DFT results

According to DFT-PBEsol, La2Rh3Ge [R-3m] has a lowest optical phonon at the zone centre (negative if imaginary) of 78.72 cm⁻¹.
According to BLYP, K5AuO2Te [P4/mmm, tetragonal] has a volume of 32.2 Å³ per atom.
Experiment gives Co2MnGa (Fm-3m) a highest zone-centre phonon of 260 cm⁻¹ (film, room-temperature infrared reflectance and transmittance). At the hybrid DFT (HSE06) level, full-Heusler Co2MnGa (remark: doubtful; without LO-TO splitting) shows a highest zone-center phonon frequency of 253 cm⁻¹.
According to DFT (r2SCAN), TiRh2Ni [P4/mmm, tetragonal] has a formation energy of -0.61 eV per atom.
At the hybrid DFT (HSE06) level, NiAs-type PtSn [P63/mmc] shows a lowest optical phonon at the zone centre (negative if imaginary) of 78.58 cm⁻¹.
According to DFT (r2SCAN), LaLuH4 [P4/mmm, tetragonal] (m/n superlattice, m = 1, n = 1) has a resistivity at 300 K of 24.1 μΩ cm.
According to DFT (r2SCAN), LiTaPtZn [F-43m, cubic] has a mean electron effective mass of 0.34 electron masses.
At the PET-MAD-S 1.6 (machine-learned potential) level, BaHfV2O8 [P-3m1, trigonal] (under biaxial strain of +1% in the (10-10) plane) shows an energy relative to the unstrained cell of 1.076 meV/atom and a mean in-plane stress, positive in tension of 1.046 GPa.
According to DFT-PBEsol, Mg2Zn2SeTe3 [P-4m2] (on the lattice of Cd2Zn2SeTe3) has a lowest optical phonon at the zone centre (negative if imaginary) of 39.42 cm⁻¹.
According to SG4, Hf3RuCN3 [Pm-3m, cubic] has a formation energy of -1.13 eV per atom.
At the DFT-PBEsol level, V2MoCr [Immm, orthorhombic] shows a density of states within about 0.4 eV of the Fermi level of 0.931 states/eV per atom.
At the PET-OMat-S (machine-learned potential) level, LaAuSn [P63mc] (+2% biaxial strain in the (0001) plane) shows a volume of 27.0 Å³ per atom.
According to DFT (r2SCAN), pyrophanite (manganese titanate) has a lowest optical phonon at the zone centre (negative if imaginary) of 163.1 cm⁻¹.
According to DFT (LDA), Cd2HgZnS3Se [Pm, monoclinic] has a formation energy of -0.58 eV per atom.
At the B3LYP level, KNaCdO2 [C2/m, monoclinic] shows an elastic Debye temperature of 285.2 K.
As measured, unstrained BaRuO3 (9-layer polytype, R-3m) has a highest zone-centre phonon of 625 cm⁻¹ (single crystal, 300 K, Raman scattering). At the DFT (r2SCAN) level, nine-layer rhombohedral barium ruthenate (-2.4% [11-20] uniaxial strain) (remark: without LO-TO splitting) shows a highest zone-center phonon frequency of 657 cm⁻¹.
According to r²SCAN+D3(BJ)+SOC, ZrIrBi [F-43m, cubic] has a volume of 22.0 Å³ per atom.
According to hybrid DFT (HSE06), C3Si [Pmma, orthorhombic] has a calculated band gap of 1.27 eV.
At the WC level, Ag2BrCl [Cmmm, orthorhombic] (remark: doubtful: it includes the strain energy of another functional's geometry) shows an energy of mixing from AgCl and AgBr in the P42/mnm structure of 0.227 meV/atom.
At the MGGAC level, Sc2AlN3 [P-3m1, trigonal] (under biaxial strain of +1.6% in the (0001) plane) shows a calculated band gap of 1.02 eV.
According to DFT (r2SCAN), ZnInAlS4 [I-4, tetragonal] has a lowest optical phonon at the zone centre (negative if imaginary) of 91.07 cm⁻¹, a mean electronic relative permittivity of 5.101, a long-wavelength refractive index (mean over directions) of 2.259 and a birefringence (extraordinary less ordinary index) of -0.013.
At the hybrid DFT (HSE06) level, Mo2SnP [Pmn21] (on the lattice of Mo2AsP) shows a calculated band gap of 0.00 eV.
According to PET-OMat-S (machine-learned potential), W2AlGaS8 [Cm, monoclinic] ([010], [100] shear strain component = +4.5%) has an energy relative to the unstrained cell of 4.042 meV/atom and a shear stress of 1.500 GPa.
According to DFT (LDA), Pb3Ge2Si [P3m1] has a density of states within about 0.2 eV of the Fermi level of 0.148 states/eV per atom.